r2SCAN run on Pt5In4Al6 (I4/mmm) finished: computed bandgap energy = 0.00 eV
an optimally tuned hybrid with spin-orbit coupling run on sphalerite ZnTe finished: computed bandgap energy = 2.25 eV [experimental value: band gap 2.26 eV (bulk)]
r2SCAN run on VMo2Si6 (Fmmm), no spin finished: B_0 = 207 GPa
r²SCAN+U fit to orders run on CsVF3 (P63/mmc), transition: Néel finished: paramagnetic Curie temperature θ_p by total-energy mapping of magnetic orders = -674 K, magnon bandwidth from energy mapping = 104 meV, magnon speed from a fit to the energies of magnetic configurations = 42.5 km/s
r2SCAN run on CaLu2O4 (R-3m) finished: atomic volume = 13.1 A^3/atom [experimental value: CaLu2O4 (Pnma): volume 13.29 Å³/atom (diffraction)]
r²SCAN+D4 run on AsF3 (P31c) finished: magnetic moment = 0.00 μB per atom
r2SCAN run on Ba2MgF6 (I4/mmm) finished: computed direct band gap = 7.65 eV
r²SCAN+rVV10 run on USb2O6 (C2/m) finished: calculated density = 7.27 g/cm^3, formation energy ΔE_cp relative to the most competing phases = 7 meV atom⁻¹, energy of cohesion = 5.47 eV/atom
r²SCAN+rVV10 run on MgSO3·5H2O (P1) finished: atomic volume = 8.4 A^3/atom
PBE run on CsKPb2F6 (Fm-3m) finished: atomic volume = 23.2 A^3/atom
r2SCAN run on EuPt2 (P63/mmc) finished: shear modulus = 54 GPa, modulus of elasticity in tension = 144 GPa
HSE06 run on TmOBr (P4/mmm) (remark: 4f levels left out) finished: computed direct band gap = 2.96 eV